Q: What does DFT (r2SCAN) give for tetragonal Al2PBi [I-42d]?
A: The modulus of rigidity (Hill average) is 37.73 GPa, the Hill Young's modulus EH is 94.79 GPa, the c11 is 99.75 GPa, the c12 is 45.96 GPa and the c13 is 48.46 GPa.

Task: estimate the DFT (r2SCAN) result for tetragonal YPd6Sb [P4/mmm].
Answer: computed VBM–CBM gap 0.00 eV

In the lab, unstrained SiC (F-43m) shows a volume of 10.35 Å³/atom (diffraction).
Task: estimate the CAM-B3LYP result for 3C-SiC (-0.5% biaxial strain in the (111) plane).
Answer: volume 10.2 A^3/atom

Q: What does DFT (r2SCAN) give for tetragonal MgAl2Se4 [I-42m] (+1.5% biaxial strain in the (001) plane) (remark: without LO-TO splitting)?
A: The highest-frequency Γ mode without LO–TO splitting is 407 1/cm.